compound & symmetry & case & experiment & functional & remark & result \\
\hline
AuScSSe & P3m1, #156 & - & - & rSCAN & doubtful: it includes the strain energy of another functional's geometry & heat of formation -1.05 eV atom⁻¹ \\
cadmium(II) sulfide (CdS) & P63/mmc, #194 & - & CdS (P63mc): formation enthalpy = -144 kJ/mol (298 K) & DFT-r2SCAN & - & heat of formation -0.67 eV atom⁻¹ \\
Li3LaBi2 & - & (10-10)-oriented film, about 12 Å thick & - & DFT-HSE06 & doubtful: the step to a band edge, which was taken from another method's bands, may not hold here & ionization energy 3.92 eV \\
GeSi7 & Pm, #6 & - & - & DFT-r2SCAN & - & computed largest eigenvalue gap in the neighborhood of the Fermi level 0.717 eV; computed E_gap (HOMO-LUMO) 0.717 eV \\
rutile WO2 & P42/mnm & (110) surface, 7.0 Å film & WO2 (P21/c): work function = 4.95 eV & DFT-PBE & - & work function 5.50 eV \\
titanium(IV) oxide (TiO2) & - & (001)-oriented film, about 9 Å thick, with S for the outermost O & - & RPBE & - & computed E_g (direct) 2.139 eV \\
thorium digermanide (ThGe2) & I41/amd, #141 & - & - & PET-MAD-S 1.6 (machine-learned potential) & - & volume per atom 22.5 A^3/atom \\
In2Al3Ga3As8 & C2, #5 & - & - & DFT-r2SCAN & - & mean nearest-neighbour (NN) distance of gallium for a coordination number of 4 2.479 Å; mean nearest-neighbour (NN) distance of aluminum for a coordination number of 4 2.473 Å \\
SnGe4Si & Imm2, #44 & (1 0 0) surface plane, 4.1 Å film, hydrogen-capped & - & DFT-PBEsol & - & EA 3.39 eV \\
CuAl2S4 & - & neutral S vacancy defect (next to 3 Cu) in a sheet, 28-atom cell, from the pure elements & - & DFT-PBEsol & - & energy of formation 0.25 eV \\
ZrSSe & P-3m1, #164 & 2D slab, 1 layer & - & rev-vdW-DF2 & - & cleavage energy 0.32 J m-2 \\
Ni3Al4 & C2/m, #12 & (0 0 1) surface plane, 12.4 Å film & - & RPBE & doubtful: it includes the strain energy of another functional's geometry & surface energy γ 2.05 J m-2 \\
Sn7Ge & P-43m, #215 & - & - & PBE+D3(BJ) & - & volume per atom 34.2 A^3/atom \\
HfZrC2 & P4/mmm, #123 & - & - & AM05 & - & computed band gap E_g 0.00 eV \\
zinc-blende aluminium antimonide & - & - & volume = 28.86 Å³/atom (diffraction) & DFT-PBE & - & volume per atom 30.1 A^3/atom \\
indium monoantimonide (InSb) & - & (100)-oriented film, about 8 Å thick, with P for the outermost Sb & - & DFT-PBEsol & - & mean nearest-neighbor separation 2.878 Å; vertical height h between the lowest and highest atoms 5.318 Å; first-neighbor distance from a substitutional site to the film's host atoms 2.732 Å \\
2H-CuGaO2 & P63/mmc & (10-10) surface, 5.1 Å film & - & B3LYP+D4 & - & ionization energy 5.86 eV \\
Hf5ZrN8 & I-4, #82 & - & - & DFT-PBE & - & formation energy referenced to the I-43d phases of Hf3N4 and Zr3N4 0.228 meV per atom \\
InGaAlN3 & Cm, #8 & (0 1 0) surface plane, 6.5 Å film & - & DFT-PBE & - & EA 4.21 eV \\
SnGe5C6 & Cm, #8 & - & - & SCAN & doubtful: it includes the strain energy of another functional's geometry & heat of formation 0.50 eV atom⁻¹ \\
SnSi3C4 & P3m1, #156 & - & - & DFT-HSE06 & - & computed largest eigenvalue gap in the neighborhood of the Fermi level 1.916 eV; computed E_gap (HOMO-LUMO) 1.916 eV \\
Na2Li2Ta3NbO12 & R3, #146 & - & - & MACE-MPA-0 (machine-learned potential) & - & arithmetic mean of the Voigt and Reuss shear moduli 63.34 GPa; VRH Young's modulus 157.2 GPa; second-order elastic constant C11 191.0 GPa; second-order elastic constant C12 46.29 GPa; second-order elastic constant C13 58.85 GPa; second-order elastic constant C33 200.9 GPa \\
ZrWSi4 & F222, #22 & - & - & DFT-PBEsol & - & computed band gap E_g 0.00 eV \\
FeMn & Pm-3m, #221 & - & - & MS2 & doubtful: the cells may differ in a second way, such as a distortion that only some of them made, so their differences needn't come from the stated change & electronic DOS in a window of about ±0.2 eV centered on the Fermi energy 1.806 states/eV per atom \\
TaNbO5 & Pm, #6 & neutral O vacancy defect (next to 2 Ta), 28-atom cell & - & DFT-r2SCAN & doubtful: the moment doesn't fit the electron count, so bands are partly filled on this k-mesh & total spin magnetic moment of the cell 0.566 Bohr magnetons; highest spin moment of any atom 0.043 Bohr magnetons \\
Ga6P5As & Cm, #8 & neutral Ga vacancy defect (site 3 of 6), 36-atom cell & - & PBE+D3(BJ) & doubtful: the moment doesn't fit the electron count, so bands are partly filled on this k-mesh & computed largest eigenvalue gap in the neighborhood of the Fermi level 0.206 eV; computed E_gap (HOMO-LUMO) 0.000 eV \\
In2SbBi & - & Bi-site Ge (site 2 of 3) in a sheet, 1 in 6 & - & PET-OMat-S (machine-learned potential) & - & substitutional energy 0.62 eV \\
bcc elemental iron & - & Cu on a lattice site, 1 in 32 & - & DFT-PBE & - & lattice parameter a 2.842 Å; doped-site bond distance d_avg, averaged over the 8 nearest neighbours 2.479 Å; relative change in mean atomic volume 0.882 % \\
β-gold monoselenide & C2/m, #12 & Au-site Hg (4-fold site), 1 in 16 & - & vdW-DF-C09 & - & electronic DOS in a window of about ±0.4 eV centered on the Fermi energy 0.242 states/eV per atom \\
Mg2CdZnO4 & Cm & In substituting for Cd (site 2 of 2), 1 in 4 & - & AM05 & doubtful: it includes the strain energy of another functional's geometry & substitutional energy 0.04 eV \\
MoSeTe & R3m, #160 & 2D slab, 3 layers & - & PBE+D3(BJ) & - & cleavage energy 0.66 J m-2 \\
cubic gallium monoarsenide & - & (1 1 0) surface plane, 10.2 Å film & electron affinity = 4.07 eV (single crystal, (110) face, photoelectric threshold minus gap) & DFT-PBE & - & EA 4.08 eV \\